DFT results

Ba2 Bi1 O6 Y1 in C2/m, No. 12
functional: r²SCANh
E_form: -2.67 eV atom⁻¹

Ag2 Bi1 O3 in Pnn2, No. 34
functional: r2SCAN
calculated density: 8.60 g/cm3
formation energy ΔEcp relative to the most competing phases: -3 meV/atom
cohesion energy: 3.40 eV atom⁻¹

Ca1 Fe1 O5 P1 in C2/c, No. 15
functional: HSE06
magnetic moment: 0.00 μB per atom

Mg2 O5 V3 in R3m, No. 160
functional: r²SCAN+U
V/N: 9.8 Å3/atom

gamma-Na2MoO4
functional: r2SCAN
E_form: -2.20 eV atom⁻¹
measured: Na2MoO4 (Fd-3m): formation enthalpy = -1466 kJ/mol (powder, 298.15 K, solution calorimetry in NaOH solution)

Ba3 Cd1 O9 Ta2 in P-3m1, No. 164
functional: r2SCAN
V/N: 14.5 Å3/atom

Cs2 F6 Hg1 Zn1 in Fm-3m, No. 225
functional: r2SCAN
computed VBM–CBM gap: 2.33 eV

Li1 N1 O1 Si1 in Cc, No. 9
functional: HSE06
computed min. direct gap: 6.51 eV
calculated density: 2.74 g/cm3
formation energy ΔEcp relative to the most competing phases: 106 meV/atom